Simulation summary

* ThRuAu (P4/nmm): PBE average volume per atom 20.8 A^3/atom
* SiOS (I2<sub>1</sub>2<sub>1</sub>2<sub>1</sub>, no. 24): r2SCAN average volume per atom 18.5 A^3/atom
* Heusler YAg<sub>2</sub>In: r2SCAN average volume per atom 21.0 A^3/atom; vs expt.: volume = 20.66 Å³/atom (diffraction)
* BaTl<sub>3</sub> (Pm-3m, no. 221): r2SCAN average volume per atom 33.0 A^3/atom
* NaBaPdH<sub>3</sub> (P6<sub>3</sub>/mmc, no. 194): r2SCAN average volume per atom 16.1 A^3/atom
* LaIr<sub>2</sub>Ge<sub>2</sub> (P4/nmm, no. 129): r2SCAN average volume per atom 18.8 A^3/atom
* CuSi<sub>3</sub>P<sub>4</sub> (I-42m, no. 121): r2SCAN average volume per atom 17.9 A^3/atom
* LiInSnSe4 (I-4): r2SCAN+rVV10 average volume per atom 27.8 A^3/atom
* HoIrGe<sub>2</sub> (Immm, no. 71): r2SCAN average volume per atom 18.7 A^3/atom; vs expt.: volume = 18.65 Å³/atom (diffraction)
* HgAs<sub>2</sub> (P-3m1, no. 164): r2SCAN+D4 average volume per atom 27.4 A^3/atom
* BaSi(BO<sub>3</sub>)<sub>2</sub> (R-3, no. 148): r2SCAN average volume per atom 11.0 A^3/atom
* NaAu(IO<sub>3</sub>)<sub>4</sub> (P1, no. 1): r2SCAN average volume per atom 15.7 A^3/atom; vs expt.: volume = 15.52 Å³/atom (293 K, diffraction)